First-principles data

With revTPSS, we obtain for HfZrTiN3 in P3m1, trigonal an average DOS within approximately ±0.4 eV of the Fermi level of 0.342 states/eV per atom.
Calculations on a two-dimensional structure of β-gallium monosulfide in P63/mmc, hexagonal (1 layer) with LDA yield an E_vac − E_VBM of 6.24 eV. As measured, GaS (P63/mmc) has an ionisation energy of 6.5 eV (ultraviolet photoemission in ultrahigh vacuum).
With PBEsol, we obtain for a neutral tellurium-site vacancy (next to 1 Bi and 2 Sb) in a sheet of BiSbTe3 (20-atom cell) a computed maximum gap around the Fermi energy of 0.380 eV and a computed ε(lowest unoccupied) − ε(highest occupied) of 0.305 eV.
With PBE, we obtain for the (11-20) MnNiAl surface in P63/mmc, hexagonal (8.3 Å film) an average DOS within approximately ±0.2 eV of the Fermi level of 0.907 states/eV per atom, a DOS spin polarization near E_F of -35.23 % and a maximum atom-resolved spin moment of 3.303 μ_B.
With PBEsol, we obtain for the (11-20) surface of CdMnSSe in R3m (7.6 Å film) (remark: not the ground state) an average DOS within approximately ±0.2 eV of the Fermi level of 0.188 states/eV per atom, a DOS spin polarization near E_F of -3.18 % and a maximum atom-resolved spin moment of 4.122 μ_B.
Calculations on a substitutional tantalum impurity at the titanium site (site 3 of 3) in HfTi3Si2Ge2 in Pm, monoclinic (8.33% Ta) with rev-vdW-DF2 (remark: doubtful: the average over energy may be far from the value at the Fermi level itself, and can even change the other way) yield an average DOS within approximately ±0.4 eV of the Fermi level of 0.475 states/eV per atom.
With PBEsol, we obtain for dicesium zinc tetrachloride in P21/m, monoclinic a ρ_calc of 3.414 g/cm3, a ⟨d_NN⟩ of 2.593 Å, a cell parameter a of 6.993 Å, a unit-cell parameter b of 7.201 Å, a lattice parameter c of 9.714 Å and a conventional unit cell angle β of 109.8 degrees. Measurements on Cs2ZnCl4 (Pnma) find a density of 3.329 g/cm³ (pycnometry).
With PBE, we obtain for a (11-20)-cut slab of cadmium(II) sulfide (about 8 Å thick, with Te for the outermost S) an E_vac − E_VBM of 5.68 eV.
Calculations on a substitutional lead impurity at the aluminum site in Al4As3P in P-43m, cubic (1 in 16) with r2SCAN+D3(BJ) yield a total magnetic moment per cell of 0.928 μ_B and a maximum atom-resolved spin moment of 0.101 μ_B.
With MACE-MPA-0 (machine-learned potential), we obtain for a substitutional indium impurity at the tin site in SnSi5 in P3m1, trigonal (1 in 4) an energy of substitution of 0.37 eV.
Calculations on a neutral silicon-site vacancy (site 3 of 5) in PdPt5GeSi5 in P4mm, tetragonal (48-atom cell) with r²SCAN yield an average DOS within approximately ±0.4 eV of the Fermi level of 0.151 states/eV per atom.
With r²SCAN, we obtain for a two-dimensional structure of SnPbO2 in P4/nmm, tetragonal (1 layer) (remark: doubtful) an electron affinity of 1.48 eV.